Computed values

crystal  symmetry  case  functional  result  experimental value
Bi$_{2}$Pd$_{3}$Se$_{2}$  C2/m  -  DFT (PBE)  volume 22.7 Å³/atom  -
Bi$_{2}$Te  P4/nmm  -  PBE+D3(BJ)  density of states within about 0.2 eV of the Fermi level 0.599 states/eV per atom  -
FePd  R-3m  -3% biaxial strain in the (0001) plane  DFT (LDA)  net magnetic moment 1.52 μB/atom  unstrained FePd (alloy, Fm-3m): saturation moment per atom 1.685 μB (magnetic induction)
ordered CdSe$_{0.5}$Te$_{0.5}$  P4/nmm  starting structure Pmn2_1  TPSS  density of states within about 0.2 eV of the Fermi level 0.275 states/eV per atom  -
Li4SiGeO6  Cm  +1.2% uniaxial strain along [001]  vdW-DF2  volume 11.1 Å³/atom  -
In$_{6}$PAs$_{4}$Sb  R3  +1% axial strain in the [1-100] direction  DFT (PBE)  mean transverse strain -0.282 %  -
Pb$_{2}$Si  Imm2  -0.75% axial strain in the [100] direction  MACE-MPA-0 (machine-learned potential)  energy relative to the unstrained cell 0.143 meV/atom; uniaxial stress, positive in tension -0.174 GPa  -
lanthanum copper oxyselenide  P4/nmm  -1.6% (001) biaxial strain  DFT (PBEsol)  lattice constant a 3.952 Å; lattice constant c 8.808 Å; density 7.179 g/cm³; mean distance to the nearest neighbour 2.410 Å; shortest distance from Cu to its first shell of neighbours 2.477 Å; longest distance from Cu to its first shell of neighbours 2.477 Å  unstrained LaCuOSe (P4/nmm): a = 4.066, c = 8.812 Å